Calculated properties

orthorhombic perovskite MgTiO3 (Pnma) by DFT (PBEsol) => atomic volume 9.8 A^3/atom [experiment: MgTiO3 (R-3): volume = 10.25 Å³/atom (diffraction)]
PbS (Pm-3m), at 6 GPa by PBEsol+D3 => atomic volume 20.8 A^3/atom [experiment: PbS (Fm-3m) at ambient pressure: volume = 25.98 Å³/atom (200 K, diffraction)]
Sr6As3P (Cm) by DFT (r2SCAN) (remark: doubtful: it includes the strain energy of another functional's geometry) => enthalpy of formation -1.30 eV/atom
CrVZrN3 (P3m1), +1.5% biaxial strain in the (0001) plane by DFT (r2SCAN) => magnetic moment 0.74 μB/atom
Sc2Cu2Al2InSn (Cmmm), +1.5% biaxial strain in the (100) plane by DFT (r2SCAN) => atomic volume 18.1 A^3/atom
PbGe2SeTe2 (I4/mmm) by hybrid DFT (HSE06) => calculated electronic band gap 0.80 eV
Mn2FePb3 (Cmmm), same cell size and shape as Mn2FeSn3 by DFT (LDA) => magnetic moment 0.95 μB/atom
ordered CoVSe1.5S1.5 (Pm) by vdW-DF3-opt2 => DOS within ~0.2 eV of EF 0.585 states/eV per atom
PbI2 (Pnma) by WC => atomic volume 36.7 A^3/atom [experiment: PbI2 (R-3m): volume = 41.84 Å³/atom (diffraction)]
AgH4C2N3Se2 (P21/c), same cell size and shape as AgH4C2N3S2 by HSE06+D3(BJ) => calculated electronic band gap 3.02 eV
Sc3As2Se (P63/mmc), -1.5% [0001] uniaxial strain by DFT (r2SCAN) => calculated electronic band gap 0.00 eV
Sr2HfPtO6 (Fm-3m), external pressure of 2.5 GPa by DFT (PBEsol) => median energy of optical transitions 7.142 eV
ordered Ga0.2In0.6Al0.2N (R3m), -2.25% [11-20] uniaxial strain by DFT (r2SCAN) => energy difference ΔE with respect to the unstrained lattice 4.270 meV atom⁻¹, stress along the uniaxial loading direction (positive for tension) -4.504 GPa
PtInSi (P4/nmm), uniaxially strained by +1.5% along [110], zero transverse strain by DFT (PBEsol) => DOS within ~0.2 eV of EF 0.339 states/eV per atom, energy difference ΔE with respect to the unstrained lattice 2.299 meV atom⁻¹, stress along the uniaxial loading direction (positive for tension) 2.448 GPa
KMgBiI6 (P312) by hybrid DFT (HSE06) => atomic volume 45.3 A^3/atom
chalcopyrite MgGeAs2, -1.2% isotropic strain within the (100) plane by PBE0-1/3 => calculated electronic band gap 2.69 eV